Computed values

Fe₃PdPt₂ (space group Imma, orthorhombic); r²SCAN; Pd magnetic moment: 0.37 μ_B
CuFeCrO₄ (space group P4₁22, tetragonal); r2SCAN+U; Cu magnetic moment: -0.68 μ_B; Fe magnetic moment: 3.72 μ_B; Cr magnetic moment: -2.33 μ_B
GdNi2 (space group Fd-3m); r²SCAN; Gd magnetic moment: 7.13 μ_B; Ni magnetic moment: -0.19 μ_B [lab value: ordered moment = 0.2 μB (for Ni, antiparallel to Gd, in 1.4 T, at 25 K, by x-ray magnetic circular dichroism)]
Y12Ni6Ag (space group Im-3); r²SCAN; Y magnetic moment: 0.06 μ_B; Ni magnetic moment: 0.07 μ_B; Ag magnetic moment: 0.18 μ_B
Rb2NaAmI6 (space group R-3m); r2SCAN+rVV10; Am magnetic moment: 6.00 μ_B; I magnetic moment: -0.03 μ_B
BaCuAl₂ (space group R-3m, rhombohedral); r²SCAN; Ba magnetic moment: 0.15 μ_B; Cu magnetic moment: 0.03 μ_B; Al magnetic moment: 0.05 μ_B
Pd₂CrTe₆ (space group C2/m, monoclinic); r2SCAN+rVV10; Cr magnetic moment: 3.03 μ_B
ZrNi₄As₂ (space group P4₂/mnm, tetragonal); r²SCAN; Zr magnetic moment: 0.04 μ_B; Ni magnetic moment: 0.13 μ_B